Computed values

| formula | space group | system | functional | result | observed |
|---|---|---|---|---|---|
| hcp Co | - | - | LDA (VWN) | electronic density of states near the Fermi level (within about 0.2 eV) 0.914 states/eV per atom; spin polarization near the Fermi level -63.10 %; largest local spin magnetic moment μ_spin 1.645 μ_B | ordered moment 1.71 μB (powder, for Co) |
| TaReSi₄ | C2/m, no. 12 | - | PBE | electronic density of states near the Fermi level (within about 0.2 eV) 0.198 states/eV per atom | - |
| (0 0 1) Ta₂TiC₃ surface | Immm, no. 71 | 9.4 Å thick layer | PBEsol | electronic density of states near the Fermi level (within about 0.2 eV) 0.336 states/eV per atom | - |
| Hg₂In | I4/mmm, no. 139 | - | optB88-vdW | electronic density of states near the Fermi level (within about 0.2 eV) 0.347 states/eV per atom; avg. Fermi velocity vF 12.75 10⁵ m/s | - |